DFT results

- ordered Hf0.5Ti0.5O2 [Pc]: DFT-PBE calculated max. energy gap near E_F 3.206 eV, calculated highest occupied to lowest unoccupied eigenvalue gap 3.206 eV [expt.: Hf0.5Ti0.5O2 (orthorhombic, Pbcn): optical gap 3.42 eV (film, annealed, indirect allowed transition, XPS Hf:Ti 0.38:0.62, optical absorption)]
- ordered Hg0.5Zn0.5S [P3m1]: DFT-PBE lattice parameter a 4.024 Å, c lattice constant 20.08 Å
- Ga2S3(100) surface [Imm2], 3.6 Å film: DFT (LDA) CBM depth below vacuum 3.79 eV
- ilmenite-type ZnSnO3 [R-3], Bi substituting for Sn, 1 in 8: DFT-PBEsol maximum spin magnetic moment on a single atom 0.142 Bohr magnetons
- Ti2NbVSi8 [C222]: SCAN N(E) within ~0.4 eV of E_F 0.303 states/eV per atom
- RuCo5(001) surface [P2/m], 12.4 Å film: DFT-r2SCAN vacuum work function 5.07 eV
- wurtzite InSb(10-10) surface, 7.9 Å film: DFT (LDA) CBM depth below vacuum 4.13 eV [expt.: InSb (F-43m): electron affinity 4.59 eV (300 K)]
- SnSi2O6 [C2], V_O^{×} defect (site 2 of 3), 36-atom cell, from the pure elements: BLYP (remark: doubtful: it includes the strain energy of another functional's geometry) defect formation energy 5.05 eV
- Heusler VCo2Al(110) surface, 6.0 Å film: DFT-r2SCAN (remark: doubtful: it includes the strain energy of another functional's geometry) surface energy γ 2.69 J/m²
- Li4V2MoWO8 [P-1]: DFT-PBEsol V/N 8.5 Å^3/atom
- HfGeO4 [P2/c], (001) surface, 9.9 Å film: DFT-PBEsol CBM depth below vacuum 3.15 eV
- VCoNiSi3 [R3m], Co_Si^{×} defect (next to 3 Co and 1 Ni), 24-atom cell: DFT-PBEsol cell spin magnetic moment 1 Bohr magnetons, maximum spin magnetic moment on a single atom 0.913 Bohr magnetons
- Ga2AlN3 [Cmc21], neutral N vacancy (site 3 of 3), 24-atom cell, from the pure elements: r2SCAN+rVV10 (remark: doubtful: it includes the strain energy of another functional's geometry) defect formation energy 4.76 eV
- PtS [P42/mmc], under -0.75% of biaxial strain in the (001) plane: DFT-PBEsol lattice parameter a 3.449 Å, c lattice constant 6.106 Å [expt.: unstrained PtS (P42/mmc): a = 3.47, c = 6.11 Å (X-ray powder diffraction)]
- ordered InAs0.4Sb0.6 [Cm], V_Sb^{×} defect (site 1 of 3), 30-atom cell, from the pure elements: DFT-PBE (remark: doubtful) defect formation energy 1.85 eV
- Sc2AlN3(10-10) surface [P-3m1], 13.4 Å film: DFT-PBEsol CBM depth below vacuum 3.13 eV
- HgP4(010) surface [P21/c], 10.4 Å film: DFT-r2SCAN CBM depth below vacuum 4.43 eV
- NaBiZrTiO6 [Cm]: DFT-PBE (remark: doubtful) average electron effective mass 2.36 mₑ
- Zr4CN3 [R-3m], V_C^{×} defect, 32-atom cell, from the pure elements: DFT (LDA) (remark: doubtful: it includes the strain energy of another functional's geometry) defect formation energy 1.75 eV
- β-Ge3N4 [P63/m]: DFT-PBE mass density 5.104 g cm⁻³, mean nearest-neighbour distance 1.854 Å, lattice parameter a 8.130 Å, c lattice constant 3.114 Å, mean bond length at the Ge site for 4-fold coordination 1.857 Å [expt.: a = 8.038, c = 3.074 Å (powder); Ge3N4 (hexagonal): density 5.25 g/cm³ (powder, 298 K)]
- LiSbSeS [Cc]: LAK (remark: doubtful: it includes the strain energy of another functional's geometry) alloy formation enthalpy from the C2/c parent compounds LiSbS2 and LiSbSe2 -14.46 meV atom⁻¹
- ScAl3C3 [P63/mmc]: DFT-PBEsol calculated highest occupied to lowest unoccupied eigenvalue gap 0.000 eV
- Ta3WC2 [P3m1], V_C^{×} defect (next to 6 Ta), 24-atom cell: DFT-PBEsol mean outward NN displacement Δr around the defect 0.019 Å, max. displacement of host atoms 0.026 Å
- Ga3Al2PSb3As [Cm]: PET-OMat-S (machine-learned potential) V/N 26.7 Å^3/atom